According to DSH, Pb3SeTe2 in P-3m1 has a calculated smallest direct gap of 0.914 eV.

According to DFT-r2SCAN, LaO2TeY in I4mm ((001) biaxial strain, ε = -0.8%) has a calculated smallest direct gap of 2.701 eV.

At the HSE12s level, AsGa3InPSb2 in I212121 shows a calculated smallest direct gap of 0.710 eV.

According to DFT-PBEsol, AsCa4Cs4PSb2 in Aem2 (3 GPa) has a calculated smallest direct gap of 1.579 eV.

According to DFT-HSE06, zinc telluride (ZnTe) in P4/nmm has a calculated smallest direct gap of 1.133 eV. As measured, ZnTe (F-43m) has a band gap of 2.26 eV.

At the DFT-r2SCAN level, GePt3Si2Ti3 in Imm2 shows a calculated smallest direct gap of 1.255 eV.

According to evGW0@r2SCAN, GeN in Pnnm (remark: doubtful: the result may owe much to the strain of another method's geometry) has a calculated smallest direct gap of 2.535 eV.

According to GFN1-xTB (tight binding), AsB7N3P3 in Imm2 (under uniaxial strain of +0.8% in the [001] direction) has a calculated smallest direct gap of 2.431 eV.

At the B3PW91 level, HfZrMo4O16 in C2 (at 10 GPa) shows a calculated smallest direct gap of 4.657 eV.

According to DFT (LDA), CsMg4SbAs2 in P4/mmm (+2% biaxial strain in the (100) plane) has a calculated smallest direct gap of 0.827 eV.

At the HSE12 level, ClO4Sb2Sc in P4/mmm shows a calculated smallest direct gap of 2.751 eV.

At the DD-r2SCANH level, lanthanum orthotantalate (LaTaO4) in Pbca ((001) biaxial strain, ε = -1.2%) shows a calculated smallest direct gap of 4.932 eV.

According to DFT-PBEsol, Mg4STe3 in R3m has a calculated smallest direct gap of 1.722 eV.

At the PBEsol+D3 level, CdHgZn3Se5 (cadmium mercury zinc selenide) in Imm2 ((001) biaxial strain, ε = +1%) shows a calculated smallest direct gap of 0.569 eV.

At the DFT-HSE06 level, Sn2H2Cl4 in P21/c shows a calculated smallest direct gap of 4.367 eV.

At the DD-RSH-CAM+SOC level, NaSb3O4Br2 in Amm2 shows a calculated smallest direct gap of 3.890 eV.

At the evGW0@r2SCAN level, As2F2O6Zr in P-3m1 (under uniaxial strain of +1.2% in the [0001] direction) shows a calculated smallest direct gap of 7.347 eV.

At the DFT-HSE06 level, Al3As2In3P4 in P3m1 ((0001) biaxial strain, ε = +2%) shows a calculated smallest direct gap of 1.705 eV and a hole mass (harmonic mean over directions) of 0.282 m_e.

According to M06-SX, ε-iron monosilicide in P213 (under uniaxial strain of +3% in the [110] direction) has a calculated smallest direct gap of 2.080 eV. In experiments on unstrained FeSi (cubic FeSi (B20), P213), the smallest direct gap is 0.07 eV (single crystal, 7 K, spectroscopic ellipsometry).

At the GW (G0W0@r2SCAN) level, C20H12N4S4 in C2/c (3 GPa) shows a calculated smallest direct gap of 2.464 eV.

At the LAK level, Ba2S2Te2Zr in I4/mmm (under uniaxial strain of +1.5% in the [001] direction) shows a calculated smallest direct gap of 0.456 eV.

According to HSE06+D3, carbon bisulfide (CS2) in R-3c (1 GPa) has a calculated smallest direct gap of 3.920 eV.

At the WC level, MgMoN2 (magnesium molybdenum nitride) in P63mc shows a calculated smallest direct gap of 1.296 eV.

According to DFT (LDA), rosiaite (lead metaantimonate) ((0001) biaxial strain, ε = -3%) has a calculated smallest direct gap of 2.357 eV.